First-principles data

At the DFT (PBEsol) level, Al8As3Sb5 in R3m, No. 160 shows a calculated band gap of 0.38 eV.
According to MACE-MPA-0 (machine-learned potential), MnFe3N4 in Amm2, No. 38 has a volume of 9.7 Å³/atom.
At the HSE06 hybrid DFT level, NaLi2Rh3O6 in R-3, No. 148 shows a volume of 10.1 Å³/atom.
According to SevenNet-0 (machine-learned potential), Ni9ZnSb2 in P4/mmm has a volume of 12.4 Å³/atom.
Measurements on Zr2Si (CuAl2 type, I4/mcm) find a formation enthalpy of -50 kcal/mol (298 K). According to r2SCAN meta-GGA, Zr2Si in Pnma, No. 62 has a formation energy of -0.71 eV/atom.
According to DFT (PBEsol), MnOs4Co2Pd in I4/mmm has a formation energy of 0.46 eV/atom.
At the PET-OMat-S (machine-learned potential) level, Pt6Cu2Zn in Fmmm, No. 69 shows a bulk modulus of 201 GPa.
According to MS-B86bl, WOBr2I2 in P1, No. 1 (remark: doubtful) has a hole mass (harmonic mean over directions) of 0.547 m_e.
According to PBEsol+D3(BJ), CH3Br in Cmc21, No. 36 has a calculated band gap of 4.48 eV.
According to r2SCAN+D3(BJ), Rb2SiH6 in Fm-3m, No. 225 has a hole mass (harmonic mean over directions) of 1.440 m_e.
At the r2SCAN meta-GGA level, Pt6FeCo5 in Immm, No. 71 shows a calculated band gap of 0.00 eV.
According to r2SCAN meta-GGA, TiPdGeSi in Pmn21, No. 31 has a density of 6.985 g/cm³, a mean distance to the nearest neighbour of 2.545 Å, a lattice constant a of 3.949 Å, a lattice constant b of 5.974 Å, a lattice constant c of 5.140 Å and a mean distance from the Pd site to its 11 nearest neighbours of 2.799 Å.
According to r2SCAN+D3(BJ), In3Se2S in P3m1, No. 156 (at 3 GPa) has a volume of 26.2 Å³/atom.
According to DFT-LDA, ZrIrSi in P-62m, No. 189 (remark: doubtful: it includes the strain energy of another functional's geometry) has a formation energy of -1.13 eV/atom.
In experiments on unstrained SrFeO3 (Pm-3m), the saturation moment per atom is 0.7 μB (in a saturating field, 4 K, pulsed-field magnetization along [111]). According to HSE06 hybrid DFT, perovskite SrFeO3 ((001) biaxial strain, ε = -1%) has a net magnetic moment of 0.80 μB/atom.
According to AM05, TaWAs2 in Imm2, No. 44 (remark: doubtful: it includes the strain energy of another functional's geometry) has a formation energy of -0.26 eV/atom.
At the HSE06 hybrid DFT level, InAl6P2As5 in Imm2, No. 44 (constrained to the GaAl6P2As5 lattice) shows a calculated band gap of 1.94 eV.
According to r2SCAN+D3(BJ), RbCdCl2Br in P4/mmm, No. 123 (+2% uniaxial deformation along [001]) has a hole mass (harmonic mean over directions) of 0.578 m_e, an energy relative to the unstrained cell of 1.671 meV/atom and a uniaxial stress, positive in tension of 1.003 GPa.
According to HSE06 hybrid DFT, V4ZrS10 in P-3m1 (-3% biaxial strain in the (0001) plane) has a largest spin moment on one atom of 1.236 μB.
According to PET-MAD-S 1.6 (machine-learned potential), HfV2C2 in Immm, No. 71 has a formation energy of -0.76 eV/atom.
According to PBEsol+DMFT, CuSnZn2O4 in Imm2, No. 44 (at 2 GPa) has a largest lasting moment of a d shell in the paramagnet of 0.847 μB and a largest instantaneous moment of a d shell of 0.944 μB.
At the DFT (PBEsol) level, Y2FeC2 in C2/m, No. 12 ((001) biaxial strain, ε = -3%) shows a density of states within about 0.2 eV of the Fermi level of 0.590 states/eV per atom, a spin polarisation near the Fermi level of 12.24 %, a largest spin moment on one atom of 0.509 μB, an energy relative to the unstrained cell of 24.29 meV/atom and a mean in-plane stress, positive in tension of -8.654 GPa.
At the DFT (PBEsol) level, BaSrCa2Te8 in P422 shows a calculated band gap of 0.00 eV.
At the r2SCAN meta-GGA level, Na2Li2MoO4 in C2/m, No. 12 shows a mean distance from the Mo site to its 6 nearest neighbours of 2.066 Å.
At the DFT-LDA level, Nb2Ru3IrCo2 in Pmm2 shows a density of states within about 0.2 eV of the Fermi level of 1.010 states/eV per atom.
According to HSE06 hybrid DFT, Rb2SnH5F in I4mm, No. 107 (+1.5% uniaxial deformation along [100]) has an onset of strong absorption (10 per μm) of 5.567 eV, a reflectance at 589 nm of 6.109 %, a refractive index at 589 nm of 1.657, an extinction coefficient at 589 nm of 0.000, a refractive index at 193 nm of 2.117 and an extinction coefficient at 193 nm of 0.427.
At the DFT (PBEsol) level, RuGaCl6 in R-3, No. 148 ((0001) biaxial strain, ε = +1.5%) shows a density of states within about 0.2 eV of the Fermi level of 0.546 states/eV per atom, a spin polarisation near the Fermi level of -59.09 %, a largest spin moment on one atom of 0.624 μB, an energy relative to the unstrained cell of 1.688 meV/atom and a mean in-plane stress, positive in tension of 0.865 GPa.
According to r2SCAN+D3(BJ)-ATM, Ta3SnGe5 in C2, No. 5 (remark: doubtful: it includes the strain energy of another functional's geometry) has a formation energy of -0.14 eV/atom.
At the r2SCAN+rVV10 level, HfSn4S7Se3 in P3m1, No. 156 shows a formation energy of -0.77 eV/atom.
According to SevenNet-0 (machine-learned potential), MgTi3Pt4 in R-3m has a volume of 16.4 Å³/atom.
According to DFT (PBEsol), Ta4VMn5 in P4/mmm, No. 123 has an elastic constant C33 of 497.3 GPa, an elastic constant C44 of 80.53 GPa, a Poisson's ratio (Hill average) of 0.309, a longitudinal speed of sound in a polycrystal of 5.606 km/s, a transverse speed of sound in a polycrystal of 2.949 km/s and an elastic Debye temperature of 413.4 K.
According to revTPSS, Hf3NbN in Pm-3m has a density of states within about 0.2 eV of the Fermi level of 0.541 states/eV per atom.